DFT results

Calculations on a (100)-oriented Cd5STe4 surface [Imm2] (9.0 Å slab) with mBEEF yield an ionization energy of 5.83 eV. Calculations on a (11-20)-oriented Zn2HgBeS4 surface [R3m] (9.4 Å slab) with HSE03 yield a theoretical direct band gap of 2.513 eV. With PET-MAD-S 1.6 (machine-learned potential), we obtain for CdFrI3 [C2/m] a lowest q = 0 optical phonon frequency ν_opt (minus sign if imaginary) of 19.69 cm-1. With DFT-r2SCAN, we obtain for a neutral Mo-on-Cr antisite in Mo3Cr [Pm-3n] (32-atom cell) an average displacement of first-nearest-neighbor atoms away from the defect site of 0.034 Å and a largest displacement of a host atom of 0.035 Å. Calculations on S substituting for C in Mo2CaGe2C [P4/mmm] (site fraction 1/4) with DFT (LDA) yield a density of electronic states g(E) within roughly 0.4 eV on either side of the Fermi level of 0.470 states/eV per atom. With HISS, we obtain for a (010)-oriented Al5P3As2 surface [Cm] (3.9 Å slab) an ionization energy of 6.66 eV. Calculations on Ca substituting for Sr in ZnPt2MgSr [I-4m2] (site fraction 1/5) with PET-OMAD-S (machine-learned potential) yield an energy of substitution of 0.01 eV. Calculations on Hg2K2SO3Cl4 [P2_1/m] with r2SCAN+D4 yield an E_f of -1.46 eV/atom. Calculations on Mo2NbTaP4 [P3m1] with DFT-r2SCAN yield a cell parameter a of 3.276 Å and a c-axis lattice parameter of 26.05 Å. Calculations on a (100)-oriented ZnCo2Sc2 surface [Immm] (11.8 Å slab) with PET-OMat-S (machine-learned potential) yield a surface energy γ of 1.52 J m-2. Calculations on a (100)-oriented Rh2NdGe2 surface [I4/mmm] (6.2 Å slab) with DFT-PBEsol yield a maximum local spin moment of 3.484 μB. Calculations on Fe9Ge [C2/m] with DFT-PBEsol yield a density of electronic states g(E) within roughly 0.2 eV on either side of the Fermi level of 0.913 states/eV per atom, a spin polarization near EF of -0.60 %, a modulus of rigidity (Hill average) of 90.78 GPa, a polycrystalline Young's modulus (Hill) of 234.4 GPa, a maximum local spin moment of 2.342 μB and a VRH Poisson's ratio of 0.291. With DFT-r2SCAN, we obtain for a neutral C interstitial in ZnCu3Ca4 [Pmm2] (calculated in a cell of 32 atoms) a largest displacement of a host atom of 0.246 Å. With DFT-r2SCAN, we obtain for a neutral Mn-on-Co antisite defect (site 4 of 5) in Co5FeMn2B4 [Cm] (36-atom cell, chemical potentials of the pure elements) (remark: doubtful) a formation energy E_f of 0.37 eV. With HISS, we obtain for a (100)-oriented Sn4Pd surface [P4/nbm] (12.9 Å slab) a work function φ of 4.38 eV. With mBEEF, we obtain for Al substituting for As in a sheet of SnAs (tin arsenide) (site fraction 1/18) (remark: doubtful: it includes the strain energy of another functional's geometry) an energy of substitution of 1.36 eV. Calculations on a neutral missing O atom (site 9 of 10) in Cr3K2O10 [P2_1/c] (calculated in a cell of 60 atoms) with HSE12 yield a theoretical widest gap in the density of states around EF of 3.892 eV and a theoretical energy gap between occupied and unoccupied states of 3.892 eV. With PET-OMAD-S (machine-learned potential), we obtain for Cd2Hg2Zn4Se7S [Pm] a volume of 24.9 Å3/atom. With r2SCAN+SOC, we obtain for Ge substituting for Al (next to 12 Sc) in Al3Sc5 [C2/m] (site fraction 1/12) a density of electronic states g(E) within roughly 0.4 eV on either side of the Fermi level of 0.935 states/eV per atom. With optB88-vdW, we obtain for a (100)-oriented InSr2As2 surface [Cmc2_1] (6.5 Å slab) a work function φ of 2.79 eV. With DFT-r2SCAN, we obtain for TmFe2Si2 [I4/mmm] a density of electronic states g(E) within roughly 0.2 eV on either side of the Fermi level of 1.350 states/eV per atom, a spin polarization near EF of -71.98 % and a maximum local spin moment of 1.724 μB. Experimentally, Mo3Ni2O8 (P63mc) has a band gap of 1.7 eV (polar hexagonal A2Mo3O8 (kamiokite type), single crystal, optical transmittance). Calculations on Mo3Ni2O8 [P6_3mc] with DFT-PBEsol yield a theoretical widest gap in the density of states around EF of 0.282 eV and a theoretical energy gap between occupied and unoccupied states of 0.000 eV. With DFT-r2SCAN, we obtain for Rh substituting for Ge in GeS2 (germanium disulfide) [I-42d] (site fraction 1/10) a cell parameter a of 5.682 Å, a c-axis lattice parameter of 8.946 Å, a mean dopant–neighbour distance over the 4 closest atoms of 2.231 Å and a change in average atomic volume of -0.015 %. Calculations on the (11-20) surface plane of NiF3 (nickel trifluoride) [R-3] (4.8 Å slab) with DFT-r2SCAN yield a conduction band minimum below the vacuum level of 8.36 eV. Calculations on U2CaSrO8 [P2/m] with DFT-PBEsol yield an average ε∞ of 6.226 and a zero-frequency electronic refractive index (directional average) of 2.495. Calculations on Ag2CaBaSeTeF2 [Imm2] with optB88-vdW (remark: doubtful: it includes the strain energy of another functional's geometry) yield a mixing energy relative to Ba2Ag2SeTeF2 and Ca2Ag2SeTeF2 in the P4mm structure of 18.17 meV atom⁻¹. Calculations on the (110) surface of Sc5Rh4Sn [P4/mmm] (4.4 Å film) with DFT-r2SCAN (remark: doubtful) yield a density of electronic states g(E) within roughly 0.2 eV on either side of the Fermi level of 0.628 states/eV per atom. With SG4, we obtain for the (11-20) surface of K2MgCoH6 [P-3m1] (8.6 Å film) (remark: doubtful: it includes the strain energy of another functional's geometry) a surface energy γ of 0.26 J m-2. With DFT-HSE06, we obtain for a neutral missing Nb atom in NbY3O7 [C222_1] (44-atom cell, chemical potentials of the pure elements) (remark: doubtful: it includes the strain energy of another functional's geometry) a formation energy E_f of 17.28 eV. Calculations on Nb3Se2 [I4/mmm] with DFT (LDA) yield a bulk modulus B0 of 79 GPa. Calculations on AlLaS3 [R-3c] with PET-MAD-S 1.6 (machine-learned potential) yield an E_f of -1.86 eV/atom. Calculations on a (001)-oriented HfBaSe3 surface [Cmcm] (7.8 Å slab) with DFT-r2SCAN yield a theoretical bandgap of 1.42 eV.